Computed values

rock-salt tantalum carbide was studied in r2SCAN (remark: without LO-TO splitting), where its highest phonon wavenumber at q = 0 (without LO–TO splitting) equals 541 1/cm.

Within PET-OMat-S+D3(BJ) (machine-learned potential), vanadium pentoxide (#2) (-2% uniaxial deformation along [100]) (remark: without LO-TO splitting) is found to have a highest phonon wavenumber at q = 0 (without LO–TO splitting) of 966 1/cm. In experiments on unstrained V2O5 (layered V2O5 (PDF 41-1426), Pmmn), the highest zone-centre phonon is 996 cm⁻¹ (powder, operando Raman spectroscopy).

Within r2SCAN+rVV10, SnGeSeTe (#11) (under uniaxial strain of +2% in the [010] direction, other dimensions fixed) (remark: without LO-TO splitting) is found to have a highest phonon wavenumber at q = 0 (without LO–TO splitting) of 203 1/cm.

Within r2SCAN, Hg4MnSe2Te3 (#44) (remark: not the ground state; without LO-TO splitting) is found to have a highest phonon wavenumber at q = 0 (without LO–TO splitting) of 191 1/cm.

H4GeNCl3 (#146) was studied in rVV10 (remark: doubtful: it relaxed to a cell whose proportions differ from the given one's by over 8%; without LO-TO splitting), where its highest phonon wavenumber at q = 0 (without LO–TO splitting) equals 3279 1/cm.

Within r2SCAN, yttrium oxybromide (#129) (lattice parameters set to LaOBr values) (remark: without LO-TO splitting) is found to have a highest phonon wavenumber at q = 0 (without LO–TO splitting) of 457 1/cm.

Within PBEsol, the lithium barium arsenide LiBaAs (#187) (remark: without LO-TO splitting) is found to have a highest phonon wavenumber at q = 0 (without LO–TO splitting) of 363 1/cm.

the lithium silver lead iodide LiAgPb2I6 (#146) was studied in r2SCAN (remark: without LO-TO splitting), where its highest phonon wavenumber at q = 0 (without LO–TO splitting) equals 164 1/cm.

the hafnium tantalum nitride Hf3TaN (#221) was studied in SevenNet-0 (machine-learned potential) (remark: without LO-TO splitting), where its highest phonon wavenumber at q = 0 (without LO–TO splitting) equals 356 1/cm.

Within r2SCAN, L12 TiCo3 (under biaxial strain of -1.5% in the (001) plane) (remark: doubtful; without LO-TO splitting) is found to have a highest phonon wavenumber at q = 0 (without LO–TO splitting) of 311 1/cm.

the titanium tin platinum sulfide TiSnPtS6 (#156) ([1-100]–[11-20] shear strain: +3.6%) was studied in rVV10 (remark: doubtful: the cells may differ in a second way, such as a distortion that only some of them made, so their differences needn't come from the stated change; without LO-TO splitting), where its highest phonon wavenumber at q = 0 (without LO–TO splitting) equals 350 1/cm.

Within HSE06, Cu2MgSiS4 (Pc) (remark: without LO-TO splitting) is found to have a highest phonon wavenumber at q = 0 (without LO–TO splitting) of 530 1/cm.

the magnesium manganese nickel carbide MgMnNi2C (#123) was studied in r2SCAN (remark: not the ground state; doubtful; without LO-TO splitting), where its highest phonon wavenumber at q = 0 (without LO–TO splitting) equals 584 1/cm.

Within PBEsol, the cesium strontium fluoride Cs2SrF4 (#139) (P = 4 GPa) (remark: without LO-TO splitting) is found to have a highest phonon wavenumber at q = 0 (without LO–TO splitting) of 440 1/cm.

the yttrium scandium indium nitride Y2ScInN4 (#65) (under uniaxial strain of -3% in the [010] direction, other dimensions fixed) was studied in PBEsol (remark: without LO-TO splitting), where its highest phonon wavenumber at q = 0 (without LO–TO splitting) equals 654 1/cm.

half-Heusler HfPtGe (+2.4% uniaxial deformation along [001]) was studied in PBEsol (remark: without LO-TO splitting), where its highest phonon wavenumber at q = 0 (without LO–TO splitting) equals 184 1/cm.

LaZnSi3 (I-4m2) was studied in MACE-MPA-0 (machine-learned potential) (remark: without LO-TO splitting), where its highest phonon wavenumber at q = 0 (without LO–TO splitting) equals 279 1/cm.

Within GFN1-xTB (tight binding), Ga4AlP4Sb (Imm2) (-3% biaxial strain in the (001) plane) (remark: without LO-TO splitting) is found to have a highest phonon wavenumber at q = 0 (without LO–TO splitting) of 444 1/cm.

the Mn-Fe-Ni compound Mn2Fe2Ni (#107) (-0.5% uniaxial deformation along [001]) was studied in SevenNet-0 (machine-learned potential) (remark: without LO-TO splitting), where its highest phonon wavenumber at q = 0 (without LO–TO splitting) equals 412 1/cm.

the hafnium aluminum silicide HfAl2Si (#139) was studied in PBEsol (remark: without LO-TO splitting), where its highest phonon wavenumber at q = 0 (without LO–TO splitting) equals 346 1/cm.

Within optB88-vdW, TeI3 (Cm) (remark: without LO-TO splitting) is found to have a highest phonon wavenumber at q = 0 (without LO–TO splitting) of 173 1/cm.

Within PBEsol, In4GaAs3Sb2 (#160) (P = 1.5 GPa) (remark: without LO-TO splitting) is found to have a highest phonon wavenumber at q = 0 (without LO–TO splitting) of 223 1/cm.

the tin silicide SnSi7 (#8) was studied in PBEsol (remark: without LO-TO splitting), where its highest phonon wavenumber at q = 0 (without LO–TO splitting) equals 499 1/cm.

Within optPBE-vdW, the Sc-Co-Ga compound Sc2Co3Ga (#166) (P = 2.5 GPa) (remark: without LO-TO splitting) is found to have a highest phonon wavenumber at q = 0 (without LO–TO splitting) of 347 1/cm.

Within BEEF-vdW, cobalt monoboride (#62) ([001]–[010] shear strain: +4.5%) (remark: without LO-TO splitting) is found to have a highest phonon wavenumber at q = 0 (without LO–TO splitting) of 738 1/cm.

the strontium tantalum oxide Sr3Ta2O8 (#166) was studied in SevenNet-0 (machine-learned potential) (remark: without LO-TO splitting), where its highest phonon wavenumber at q = 0 (without LO–TO splitting) equals 868 1/cm.

Within PBEsol, the lanthanum germanide La3Ge (#139) (remark: without LO-TO splitting) is found to have a highest phonon wavenumber at q = 0 (without LO–TO splitting) of 116 1/cm.

the gallium tin antimonide GaSnSb (#164) (-3% uniaxial deformation along [1-100]) was studied in MACE-MPA-0 (machine-learned potential) (remark: without LO-TO splitting), where its highest phonon wavenumber at q = 0 (without LO–TO splitting) equals 206 1/cm.

Within PET-MAD-S 1.6 (machine-learned potential), GaAlB2P4 (#8) (remark: without LO-TO splitting) is found to have a highest phonon wavenumber at q = 0 (without LO–TO splitting) of 708 1/cm.

the zinc silver gallium telluride ZnAgGaTe3 (#8) was studied in r2SCAN (remark: without LO-TO splitting), where its highest phonon wavenumber at q = 0 (without LO–TO splitting) equals 217 1/cm.

the Ba-Cd-In compound Ba2CdIn (#225) was studied in PET-OMAD-S (machine-learned potential) (remark: without LO-TO splitting), where its highest phonon wavenumber at q = 0 (without LO–TO splitting) equals 89 1/cm.

Within LDA, K2AgIrCl6 (P-3m1) (+1% uniaxial strain along [1-100]) (remark: without LO-TO splitting) is found to have a highest phonon wavenumber at q = 0 (without LO–TO splitting) of 335 1/cm.